{"compound": "Be4MgTe5", "space_group": "I-4m2", "method": "PET-OMat-S+D3(BJ) (machine-learned potential)", "remark": "without LO-TO splitting", "top zone-centre optical mode [cm⁻¹]": 531}
{"compound": "Heusler MnCo₂Si", "space_group": "No. 225", "method": "LDA", "remark": "doubtful: the smearing may have much effect on the result", "magnetic moment [μB per atom]": 1.2, "measured": "saturation moment per atom 1.242 μB (L2_1 Heusler, 5 K, SQUID magnetometry)"}
{"compound": "tetragonal Sc₈Ru₂LiZn", "space_group": "No. 139", "method": "PET-OMat-S (machine-learned potential)", "wavenumber of the lowest-lying optical phonon at the Brillouin zone centre (negative if imaginary) [cm⁻¹]": 77.25}
{"compound": "SbCl5", "space_group": "P21/c", "system": "at 1 GPa", "method": "r²SCAN+D3(BJ)", "volume [Å^3/atom]": 26, "measured": "SbCl5 (P21/c) at ambient pressure: volume 27.27 Å³/atom (diffraction)"}
{"compound": "Zr3NiGe2Si2", "space_group": "Pmm2", "system": "at 15 GPa", "method": "GGA-PBEsol", "calculated energy band gap [eV]": 0.0}
{"compound": "Mn3Co4Al", "space_group": "Cmcm", "method": "GGA-PBEsol", "calculated energy band gap [eV]": 0.0}
{"compound": "rhombohedral CaY₂ZrO₆", "space_group": "No. 146", "system": "shear strain of +2.25% between the [0001] and [112̄0] directions", "method": "GGA-PBEsol", "strain energy [meV per atom]": 1.359, "tangential stress [GPa]": 1.400}
{"compound": "rhombohedral Mg₂YBiO₆", "space_group": "No. 146", "method": "LDA", "enthalpy of formation [eV/atom]": -2.7}
{"compound": "tetragonal Y₂Pd₅Si₂", "space_group": "No. 123", "method": "vdW-DF-cx", "density of states within about 0.2 eV of the Fermi energy [states/eV per atom]": 0.322}
{"compound": "triclinic TaCoIrAl₅", "space_group": "No. 1", "method": "r²SCAN", "volume [Å^3/atom]": 14}
{"compound": "orthorhombic ZrTiSiGe", "space_group": "No. 47", "method": "revTPSS", "volume [Å^3/atom]": 17}
{"compound": "MgAl2Se4", "space_group": "Ama2", "method": "MS-PBEl", "remark": "doubtful: it includes the strain energy of another functional's geometry", "enthalpy of formation [eV/atom]": -1.0}
{"compound": "trigonal GaInP₂", "space_group": "No. 156", "method": "GGA-PBEsol", "remark": "without LO-TO splitting", "top zone-centre optical mode [cm⁻¹]": 364, "measured": "GaInP2 (alloy, F-43m): highest zone-centre phonon 372 cm⁻¹ (infrared transmission)"}
{"compound": "orthorhombic InSb", "space_group": "No. 63", "system": "external pressure of 1 GPa", "method": "r²SCAN", "reflectivity at 589 nm [%]": 69.34, "real refractive index (589 nm)": 3.640, "Im(ñ) at 589 nm": 5.096, "real refractive index (193 nm)": 0.776, "Im(ñ) at 193 nm": 2.135, "measured": "InSb (F-43m) at ambient pressure: refractive index 3.99 (single crystal, at 4300 nm)"}
{"compound": "YCuF6", "space_group": "R-3m", "method": "GGA-PBEsol", "volume [Å^3/atom]": 11}
{"compound": "rhombohedral Sc₃Ti₅N₈", "space_group": "No. 166", "system": "uniaxial [11̄00] strain of +1%", "method": "r²SCAN", "calculated energy band gap [eV]": 0.0}
{"compound": "antiperovskite Sc₃InN", "system": "external pressure of 1.5 GPa", "method": "HSEsol", "calculated energy band gap [eV]": 0.0}
{"compound": "Hg4Zn2S3Te3", "space_group": "P3m1", "method": "SOGGA", "volume [Å^3/atom]": 27}
{"compound": "phi-AgIn2", "space_group": "I4/mcm", "system": "+1.5% uniaxial strain along [001]", "method": "r²SCAN", "ρ [g/cm^3]": 8.268, "mean nearest-neighbour distance [Å]": 2.944, "distance from Ag to its farthest first-shell neighbor [Å]": 2.960, "mean lateral strain ε_lat [%]": -0.405}
{"compound": "Ba2BiBr", "space_group": "R-3m", "system": "-1% biaxial strain in the (0001) plane", "method": "HSE06", "volume [Å^3/atom]": 43}
{"compound": "cubic CSe₂", "space_group": "No. 205", "method": "vdW-DF2", "effective mass of electrons [mₑ]": 2.14}
{"compound": "cubic Sc₂PdZn", "space_group": "No. 225", "method": "r²SCAN", "bulk elastic modulus [GPa]": 101}
{"compound": "tetragonal La₆Sn₃N₂", "space_group": "No. 139", "method": "r²SCAN", "ρ [g/cm^3]": 6.140, "mean nearest-neighbour distance [Å]": 2.710, "a-axis length [Å]": 4.993, "lattice parameter c [Å]": 26.42, "average N-site bond length (5 nearest neighbors) [Å]": 2.513}
{"compound": "monoclinic Pt₂AgAuGa₄", "space_group": "No. 6", "system": "+1% (010) biaxial strain", "method": "HSE06", "density of states within about 0.2 eV of the Fermi energy [states/eV per atom]": 0.206, "strain energy [meV per atom]": 1.231, "average in-plane stress (tensile positive) [GPa]": 1.186}